Calculated properties

the matlockite-type GdOCl(100) surface (film thickness 9.7 Å) was studied in DFT (LDA) (remark: doubtful: it includes the strain energy of another functional's geometry), where its E_surf equals 0.98 J/m^2.
Within MVS, the (100) surface plane of Sc-Pt-Cu compound ScPtCu (No. 107) (film thickness 5.0 Å) is found to have a calculated electronic band gap of 0.00 eV.
Within DFT-r2SCAN, Cd₃Zn₅S₂Te₆ (No. 8) is found to have a calculated largest gap near EF of 0.803 eV and a calculated E_LUMO − E_HOMO of 0.803 eV.
In the lab, CoSn (P6/mmm) shows a band gap of 0 eV (metallic, no gap). CoSn (P63/mmc) was studied in v2-sregTM, where its calculated electronic band gap equals 0.00 eV.